First-principles data

With EAM (force field), we obtain for Co$_{3}$NiCu$_{2}$ (Amm2, No. 38) a Voigt–Reuss–Hill shear modulus of 66.38 GPa, a Young's modulus E in the Hill approximation of 175.2 GPa, a polycrystalline Poisson's ratio ν (Hill average) of 0.319, a longitudinal wave speed c$_{L}$ in a polycrystal of 5.308 km/s, a speed of sound (shear waves, polycrystal) of 2.734 km/s and a Debye temperature from elastic wave velocities of 406.2 K.
With SevenNet-0 (machine-learned potential), we obtain for FeCoNi$_{5}$ (Imm2, No. 44) a Voigt–Reuss–Hill shear modulus of 60.38 GPa, a Young's modulus E in the Hill approximation of 162.7 GPa, a polycrystalline Poisson's ratio ν (Hill average) of 0.348, a longitudinal wave speed c$_{L}$ in a polycrystal of 5.404 km/s, a speed of sound (shear waves, polycrystal) of 2.611 km/s and a Debye temperature from elastic wave velocities of 393.6 K.
With EAM (force field), we obtain for Co$_{3}$PtCu$_{3}$ (R3m, No. 160) a Voigt–Reuss–Hill shear modulus of 52.08 GPa, a Young's modulus E in the Hill approximation of 139.7 GPa, an elastic modulus C$_{11}$ of 237.6 GPa, an elastic modulus C$_{12}$ of 114.3 GPa, an elastic modulus C$_{13}$ of 89.28 GPa and an elastic modulus C$_{33}$ of 259.3 GPa.
With PET-OMat-S (machine-learned potential), we obtain for Nb$_{5}$CoZn$_{4}$ (P4/mmm, No. 123) a Voigt–Reuss–Hill shear modulus of 45.40 GPa, a Young's modulus E in the Hill approximation of 122.7 GPa, an elastic modulus C$_{11}$ of 194.5 GPa, an elastic modulus C$_{12}$ of 105.1 GPa, an elastic modulus C$_{13}$ of 122.2 GPa and an elastic modulus C$_{33}$ of 153.9 GPa.
Calculations on C15 LaFe2 (Fd-3m) with SevenNet-l3i5 (machine-learned potential) yield a Voigt–Reuss–Hill shear modulus of 16.32 GPa, a Young's modulus E in the Hill approximation of 46.46 GPa, an elastic modulus C$_{11}$ of 116.1 GPa, an elastic modulus C$_{12}$ of 93.77 GPa, an elastic modulus C$_{44}$ of 21.02 GPa and a polycrystalline Poisson's ratio ν (Hill average) of 0.423.
With MACE-MPA-0 (machine-learned potential), we obtain for MgCd$_{3}$Zn$_{2}$O$_{6}$ (Cm, No. 8) a Voigt–Reuss–Hill shear modulus of 27.65 GPa, a Young's modulus E in the Hill approximation of 76.03 GPa, a polycrystalline Poisson's ratio ν (Hill average) of 0.375, a longitudinal wave speed c$_{L}$ in a polycrystal of 4.951 km/s, a speed of sound (shear waves, polycrystal) of 2.217 km/s and a Debye temperature from elastic wave velocities of 305.6 K.
Calculations on TaCo$_{4}$Ti$_{5}$ (P4/mmm, No. 123) with SevenNet-0 (machine-learned potential) (remark: doubtful: it relaxed to a cell whose proportions differ from the given one's by over 8%) yield a Voigt–Reuss–Hill shear modulus of 26.37 GPa, a Young's modulus E in the Hill approximation of 75.45 GPa, an elastic modulus C$_{11}$ of 199.2 GPa, an elastic modulus C$_{12}$ of 172.2 GPa, an elastic modulus C$_{13}$ of 169.0 GPa and an elastic modulus C$_{33}$ of 209.5 GPa.
With PET-OMat-S (machine-learned potential), we obtain for Fe$_{6}$CoMn$_{2}$Ni$_{3}$ (P4mm, No. 99) a Voigt–Reuss–Hill shear modulus of 79.00 GPa, a Young's modulus E in the Hill approximation of 203.0 GPa, an elastic modulus C$_{11}$ of 312.7 GPa, an elastic modulus C$_{12}$ of 42.96 GPa, an elastic modulus C$_{13}$ of 117.9 GPa and an elastic modulus C$_{33}$ of 232.4 GPa.
With HSE06, we obtain for SrTlO6Br (P312) a Voigt–Reuss–Hill shear modulus of 35.95 GPa, a Young's modulus E in the Hill approximation of 94.74 GPa, an elastic modulus C$_{11}$ of 185.7 GPa, an elastic modulus C$_{12}$ of 110.0 GPa, an elastic modulus C$_{13}$ of 43.38 GPa and an elastic modulus C$_{33}$ of 94.57 GPa.
With SevenNet-0 (machine-learned potential), we obtain for Mn$_{5}$Al$_{2}$ (R$\bar{3}$m, No. 166) a Voigt–Reuss–Hill shear modulus of 53.80 GPa, a Young's modulus E in the Hill approximation of 140.7 GPa, an elastic modulus C$_{11}$ of 194.2 GPa, an elastic modulus C$_{12}$ of 81.58 GPa, an elastic modulus C$_{13}$ of 75.00 GPa and an elastic modulus C$_{33}$ of 247.3 GPa.
Calculations on PbSn4Te5 (C2/m) with PET-OMat-S (machine-learned potential) yield a Voigt–Reuss–Hill shear modulus of 20.11 GPa, a Young's modulus E in the Hill approximation of 51.23 GPa, a polycrystalline Poisson's ratio ν (Hill average) of 0.274, a longitudinal wave speed c$_{L}$ in a polycrystal of 3.136 km/s, a speed of sound (shear waves, polycrystal) of 1.750 km/s and a Debye temperature from elastic wave velocities of 180.2 K.
Calculations on MnAl2GeO6 (R3) with PBEsol yield a Voigt–Reuss–Hill shear modulus of 103.7 GPa, a Young's modulus E in the Hill approximation of 267.2 GPa, an elastic modulus C$_{11}$ of 389.5 GPa, an elastic modulus C$_{12}$ of 166.5 GPa, an elastic modulus C$_{13}$ of 113.7 GPa and an elastic modulus C$_{33}$ of 345.3 GPa.
With EAM (force field), we obtain for Pt$_{3}$Ag$_{2}$Cu$_{2}$ (C2/m, No. 12) a Voigt–Reuss–Hill shear modulus of 55.49 GPa, a Young's modulus E in the Hill approximation of 151.9 GPa, a polycrystalline Poisson's ratio ν (Hill average) of 0.368, a longitudinal wave speed c$_{L}$ in a polycrystal of 4.133 km/s, a speed of sound (shear waves, polycrystal) of 1.887 km/s and a Debye temperature from elastic wave velocities of 261.9 K.
Calculations on ScAuLiAl (F-43m) with MACE-MPA-0 (machine-learned potential) yield a Voigt–Reuss–Hill shear modulus of 48.12 GPa, a Young's modulus E in the Hill approximation of 122.0 GPa, an elastic modulus C$_{11}$ of 121.3 GPa, an elastic modulus C$_{12}$ of 70.29 GPa, an elastic modulus C$_{44}$ of 73.53 GPa and a polycrystalline Poisson's ratio ν (Hill average) of 0.267.
With EAM (force field), we obtain for Au7Ag2 (P-31m) a Voigt–Reuss–Hill shear modulus of 30.72 GPa, a Young's modulus E in the Hill approximation of 86.38 GPa, an elastic modulus C$_{11}$ of 205.6 GPa, an elastic modulus C$_{12}$ of 132.6 GPa, an elastic modulus C$_{13}$ of 121.7 GPa and an elastic modulus C$_{33}$ of 216.2 GPa.
Calculations on BaMgAu (P$\bar{6}$2m, No. 189) with SevenNet-0 (machine-learned potential) (remark: doubtful: it relaxed to a cell whose proportions differ from the given one's by over 8%) yield a Voigt–Reuss–Hill shear modulus of 8.19 GPa, a Young's modulus E in the Hill approximation of 22.36 GPa, an elastic modulus C$_{11}$ of 31.59 GPa, an elastic modulus C$_{12}$ of 22.12 GPa, an elastic modulus C$_{13}$ of 26.95 GPa and an elastic modulus C$_{33}$ of 42.88 GPa.
With MACE-MPA-0 (machine-learned potential), we obtain for Ag$_{3}$Rh$_{3}$Ir$_{6}$Al$_{4}$ (Cm, No. 8) a Voigt–Reuss–Hill shear modulus of 65.98 GPa, a Young's modulus E in the Hill approximation of 177.9 GPa, a polycrystalline Poisson's ratio ν (Hill average) of 0.348, a longitudinal wave speed c$_{L}$ in a polycrystal of 4.620 km/s, a speed of sound (shear waves, polycrystal) of 2.229 km/s and a Debye temperature from elastic wave velocities of 303.8 K.
Calculations on W3Co2Al3 (P-62m) with PET-OMat-S (machine-learned potential) yield a Voigt–Reuss–Hill shear modulus of 71.44 GPa, a Young's modulus E in the Hill approximation of 190.7 GPa, an elastic modulus C$_{11}$ of 249.6 GPa, an elastic modulus C$_{12}$ of 159.5 GPa, an elastic modulus C$_{13}$ of 132.9 GPa and an elastic modulus C$_{33}$ of 406.8 GPa.
With SevenNet-l3i5 (machine-learned potential), we obtain for Al5Sb3Se3 (Pmm2) a Voigt–Reuss–Hill shear modulus of 14.61 GPa, a Young's modulus E in the Hill approximation of 38.06 GPa, a polycrystalline Poisson's ratio ν (Hill average) of 0.303, a longitudinal wave speed c$_{L}$ in a polycrystal of 3.696 km/s, a speed of sound (shear waves, polycrystal) of 1.966 km/s and a Debye temperature from elastic wave velocities of 211.8 K.
Calculations on SrPtAs$_{2}$ (Cmcm, No. 63) with PET-OMat-S (machine-learned potential) yield a Voigt–Reuss–Hill shear modulus of 32.69 GPa, a Young's modulus E in the Hill approximation of 86.21 GPa, a polycrystalline Poisson's ratio ν (Hill average) of 0.319, a longitudinal wave speed c$_{L}$ in a polycrystal of 3.922 km/s, a speed of sound (shear waves, polycrystal) of 2.024 km/s and a Debye temperature from elastic wave velocities of 239.0 K.
Calculations on TaWMo$_{4}$CuIr (Pmm2, No. 25) with MACE-MPA-0 (machine-learned potential) yield a Voigt–Reuss–Hill shear modulus of 87.44 GPa, a Young's modulus E in the Hill approximation of 236.8 GPa, a polycrystalline Poisson's ratio ν (Hill average) of 0.354, a longitudinal wave speed c$_{L}$ in a polycrystal of 5.361 km/s, a speed of sound (shear waves, polycrystal) of 2.549 km/s and a Debye temperature from elastic wave velocities of 342.4 K.
Measurements on Ti (P63/mmc) find a shear modulus of 45 GPa (polycrystal, 298 K, commercial purity, grade 1, typical, torsion), a Young's modulus of 107 GPa (>99% pure) and a Poisson's ratio of 0.34 (>99% purity). Calculations on face-centered cubic Ti with CHGNet 0.3.0 (machine-learned potential) yield a Voigt–Reuss–Hill shear modulus of 6.05 GPa, a Young's modulus E in the Hill approximation of 17.73 GPa, an elastic modulus C$_{11}$ of 87.80 GPa, an elastic modulus C$_{12}$ of 81.28 GPa, an elastic modulus C$_{44}$ of 9.15 GPa and a polycrystalline Poisson's ratio ν (Hill average) of 0.465.
With MACE-MPA-0 (machine-learned potential), we obtain for Y$_{2}$CoIr$_{2}$Ni (C2/m, No. 12) a Voigt–Reuss–Hill shear modulus of 54.75 GPa, a Young's modulus E in the Hill approximation of 146.5 GPa, a polycrystalline Poisson's ratio ν (Hill average) of 0.338, a longitudinal wave speed c$_{L}$ in a polycrystal of 4.478 km/s, a speed of sound (shear waves, polycrystal) of 2.217 km/s and a Debye temperature from elastic wave velocities of 288.7 K.
With SevenNet-l3i5 (machine-learned potential), we obtain for LuFe$_{2}$CoC (P4/mmm, No. 123) (constrained to the ScFe$_{2}$CoC lattice) a Voigt–Reuss–Hill shear modulus of 66.85 GPa, a Young's modulus E in the Hill approximation of 182.2 GPa, an elastic modulus C$_{11}$ of 357.9 GPa, an elastic modulus C$_{12}$ of 119.4 GPa, an elastic modulus C$_{13}$ of 165.1 GPa and an elastic modulus C$_{33}$ of 392.1 GPa.
As measured, Cu0.5Ni0.5 (alloy, Fm-3m) has a Young's modulus of 200 GPa (film, homogeneous annealed foil, (111) texture, in-plane, microtensile test). With EAM (force field), we obtain for CuNi (Pmma, No. 51) a Voigt–Reuss–Hill shear modulus of 64.72 GPa, a Young's modulus E in the Hill approximation of 166.1 GPa, a polycrystalline Poisson's ratio ν (Hill average) of 0.283, a longitudinal wave speed c$_{L}$ in a polycrystal of 4.931 km/s, a speed of sound (shear waves, polycrystal) of 2.711 km/s and a Debye temperature from elastic wave velocities of 398.3 K.
Calculations on Cu$_{3}$NbS$_{4}$ (I$\bar{4}$2m, No. 121) with r²SCAN yield a Voigt–Reuss–Hill shear modulus of 20.77 GPa, a Young's modulus E in the Hill approximation of 57.63 GPa, an elastic modulus C$_{11}$ of 105.4 GPa, an elastic modulus C$_{12}$ of 75.27 GPa and an elastic modulus C$_{13}$ of 75.10 GPa.
Calculations on Hf$_{5}$P$_{4}$ (I4/m, No. 87) with PET-OMAD-S (machine-learned potential) yield a Voigt–Reuss–Hill shear modulus of 39.21 GPa, a Young's modulus E in the Hill approximation of 105.6 GPa, an elastic modulus C$_{11}$ of 160.1 GPa, an elastic modulus C$_{12}$ of 124.4 GPa, an elastic modulus C$_{13}$ of 71.51 GPa and an elastic modulus C$_{33}$ of 176.6 GPa.
Calculations on Sr$_{2}$BiNbO$_{6}$ (C2/m, No. 12) with MACE-MPA-0 (machine-learned potential) yield a Voigt–Reuss–Hill shear modulus of 43.87 GPa, a Young's modulus E in the Hill approximation of 117.6 GPa, a polycrystalline Poisson's ratio ν (Hill average) of 0.340, a longitudinal wave speed c$_{L}$ in a polycrystal of 5.408 km/s, a speed of sound (shear waves, polycrystal) of 2.661 km/s and a Debye temperature from elastic wave velocities of 357.9 K.
With MACE-MPA-0 (machine-learned potential), we obtain for Lu$_{2}$NiGa (P4/mmm, No. 123) a Voigt–Reuss–Hill shear modulus of 37.88 GPa, a Young's modulus E in the Hill approximation of 98.91 GPa, an elastic modulus C$_{11}$ of 135.3 GPa, an elastic modulus C$_{12}$ of 53.63 GPa, an elastic modulus C$_{13}$ of 68.30 GPa and an elastic modulus C$_{33}$ of 112.5 GPa.
As measured, HfO2 (P21/c) has a shear modulus of 109.2 GPa (powder, sonic resonance at room temperature). As measured, HfO2 (phase not stated) has a Young's modulus of 220 GPa and a Poisson's ratio of 0.2. With PBEsol, we obtain for ferroelectric orthorhombic HfO$_{2}$ a Voigt–Reuss–Hill shear modulus of 118.8 GPa, a Young's modulus E in the Hill approximation of 304.2 GPa, a polycrystalline Poisson's ratio ν (Hill average) of 0.280, a longitudinal wave speed c$_{L}$ in a polycrystal of 6.028 km/s and a speed of sound (shear waves, polycrystal) of 3.332 km/s.
With GFN1-xTB (tight binding), we obtain for SiGe (P6$_{3}$mc, No. 186) a Voigt–Reuss–Hill shear modulus of 38.76 GPa, a Young's modulus E in the Hill approximation of 99.47 GPa, an elastic modulus C$_{11}$ of 133.3 GPa, an elastic modulus C$_{12}$ of 52.92 GPa, an elastic modulus C$_{13}$ of 42.10 GPa and an elastic modulus C$_{33}$ of 147.3 GPa.
Calculations on AgAu5P (P4/mmm) (on the lattice of MgAu5P) with PET-OMat-S (machine-learned potential) yield a Voigt–Reuss–Hill shear modulus of 15.41 GPa, a Young's modulus E in the Hill approximation of 44.18 GPa, an elastic modulus C$_{11}$ of 128.4 GPa, an elastic modulus C$_{12}$ of 102.5 GPa, an elastic modulus C$_{13}$ of 101.2 GPa and an elastic modulus C$_{33}$ of 133.8 GPa.